Hf2ZrIrAu2Al3 (Amm2, #38); vdW-DF-C09; average DOS within approximately ±0.4 eV of the Fermi level 0.565 states/eV per atom
MgCN2 (magnesium cyanamide) (P6_3/mmc, #194), (11-20) face, film thickness 6.5 Å; DFT-r2SCAN; theoretical direct band gap 3.939 eV
Ba2LaAg6 (P6/mmm, #191), (10-10) face, film thickness 21.6 Å; HSE12s; theoretical band gap Eg 0.00 eV
ScTi3In3 (P6_3/m, #176), (10-10) face, film thickness 14.2 Å; MACE-MPA-0 (machine-learned potential); surface energy γ 1.57 J m-2
SrCuSF (P4/nmm, #129), bismuth substitutional on sulfur, 1 out of 8; HLE16; maximum site-projected spin moment 0.298 μB
MgTaIr2 (P4/mmm, #123), (110) face, film thickness 6.3 Å; PET-OMAD-S (machine-learned potential); surface energy γ 2.37 J m-2
Fe3Ge (Pm-3m, #221); DFT (LDA); average DOS within approximately ±0.4 eV of the Fermi level 0.885 states/eV per atom; spin polarization P close to the Fermi level -37.13 %; maximum site-projected spin moment 2.427 μB [experiment: ordered moment = 2.2 μB (for Fe, magnetization and Mossbauer spectroscopy)]
ordered PbS0.25Se0.5Te0.25 (P4/mmm, #123), (110) face, film thickness 12.3 Å; DFT-HSE06; surface energy γ 0.05 J m-2